{"formula": "2H-tantalum disulphide", "case": "isolated sheet, 3-layer", "xc": "PBE+D3(BJ)", "cleavage energy [J/m2]": 0.55}
{"formula": "V2HfMoO8", "sg": "Cmmm", "case": "Ti_V defect, 1 out of 4", "xc": "DFT (r2SCAN)", "density of states within about 0.4 eV of the Fermi level [states/eV per atom]": 0.309, "spin polarisation near the Fermi level [%]": 99.48, "net spin moment of the cell [μB]": 7, "largest spin moment on one atom [μB]": 1.535}
{"formula": "monoclinic HfO2", "sg": "P21/c", "case": "(010) surface, 7.8 Å film", "measured": "bulk HfO2 (monoclinic, P21/c): smallest direct gap 5.61 eV (powder, 300 K, diffuse reflectance)", "xc": "DFT-PBE", "theoretical smallest direct gap [eV]": 1.954}
{"formula": "ordered In0.5Al0.5GaO3", "sg": "Cm", "case": "neutral Va_O defect (site 2 of 6), 30-atom supercell", "xc": "DFT-PBEsol", "largest shift of a host atom [Å]": 0.443}
{"formula": "Al6AsP2Sb3", "sg": "Cm", "xc": "r2SCAN+rVV10", "mean electron effective mass [m_e]": 0.16}
{"formula": "GaAlN2", "sg": "P3m1", "case": "neutral Al vacancy, 36-atom cell", "xc": "revPBE+D3", "largest spin moment on one atom [μB]": 0.241}
{"formula": "TiIn3O6", "sg": "R3", "xc": "RPBE", "net magnetic moment [μB/atom]": 0.05}
{"formula": "rock salt europous oxide", "case": "(110) surface, d_slab = 3.5 Å", "xc": "DFT (r2SCAN)", "largest spin moment on one atom [μB]": 6.452}
{"formula": "double perovskite Ba2LuNbO6", "case": "neutral Va_Ba defect, 30-atom supercell", "xc": "DFT-PBE", "net spin moment of the cell [μB]": 1.909, "largest spin moment on one atom [μB]": 0.166}
{"formula": "Cs4Sn3PbI12", "sg": "Im-3m", "xc": "PET-MAD-S 1.6 (machine-learned potential)", "remark": "doubtful: the cell and its end members may not have kept one structure", "energy of mixing from CsSnI3 and CsPbI3 in the Pm-3m structure [meV/atom]": 1.542}
{"formula": "nickel trialuminide (NiAl3)", "sg": "R-3m", "case": "(11-20) surface, d_slab = 8.5 Å", "xc": "DFT-PBEsol", "mean distance to the nearest neighbour [Å]": 2.472, "distance between the film's outermost nuclei [Å]": 7.060, "shortest distance between two atoms [Å]": 2.303}
{"formula": "ScGaAlInO6", "sg": "R3", "xc": "DFT (r2SCAN)", "lattice constant a [Å]": 5.159, "lattice constant c [Å]": 13.54}
{"formula": "NbMo", "sg": "P2/m", "xc": "DFT (r2SCAN)", "density of states within about 0.2 eV of the Fermi level [states/eV per atom]": 0.585}
{"formula": "ordered Sn0.25Si0.25Ge0.5SSe", "sg": "Pm", "case": "neutral Va_S defect (next to 1 Ge and 2 Si), 24-atom supercell", "xc": "r2SCAN+D3(BJ)", "mean outward shift of the defect site's first shell of neighbours [Å]": 0.117, "largest shift of a host atom [Å]": 0.473}
{"formula": "TaWMo2Si8", "sg": "Cmm2", "case": "(010) surface, 11.8 Å film", "xc": "DFT-PBEsol", "mean distance to the nearest neighbour [Å]": 2.543, "distance between the film's outermost nuclei [Å]": 10.44, "shortest distance between two atoms [Å]": 2.484}
{"formula": "hexagonal close-packed platinum", "case": "(10-10) surface, d_slab = 4.8 Å", "xc": "DFT-PBEsol", "density of states within about 0.4 eV of the Fermi level [states/eV per atom]": 1.620}
{"formula": "O3-sodium cobalt oxide", "sg": "R-3m", "case": "(11-20) surface, d_slab = 5.8 Å", "xc": "r2SCAN+rVV10", "ionization energy [eV]": 3.69}
{"formula": "CoNiGeSi", "sg": "Pmn2_1", "case": "(010) surface, d_slab = 10.5 Å", "xc": "DFT-PBE", "work function [eV]": 4.69}
{"formula": "TaWMoS6", "sg": "Cm", "case": "isolated sheet, layer number N = 1", "xc": "r2SCAN+D3(BJ)", "theoretical band gap [eV]": 0.00}
{"formula": "CaMg2Sb2", "sg": "P-3m1", "case": "(0001) surface, d_slab = 14.9 Å", "xc": "DFT-PBE", "remark": "doubtful: it includes the strain energy of another functional's geometry", "surface energy [J/m2]": 0.60}
{"formula": "ordered GeTe0.75Se0.25", "sg": "R3m", "xc": "DFT (r2SCAN)", "transverse speed of sound in a polycrystal [km/s]": 1.999, "elastic Debye temperature [K]": 219.4}
{"formula": "TaSbO5", "sg": "Pm", "case": "W_Sb defect, 1 out of 4", "xc": "DFT-PBE", "theoretical widest gap near the Fermi level [eV]": 1.099, "theoretical gap between filled and empty levels [eV]": 0.000}
{"formula": "ordered SnS0.5SeTe0.5", "sg": "Pm", "xc": "r2SCAN+D3(BJ)", "formation energy [eV/atom]": -0.38}
{"formula": "ordered In0.5Ga0.5Se", "sg": "R3m", "case": "isolated sheet, 3-layer", "xc": "HSE06@PBE", "remark": "doubtful", "electron affinity [eV]": 4.61}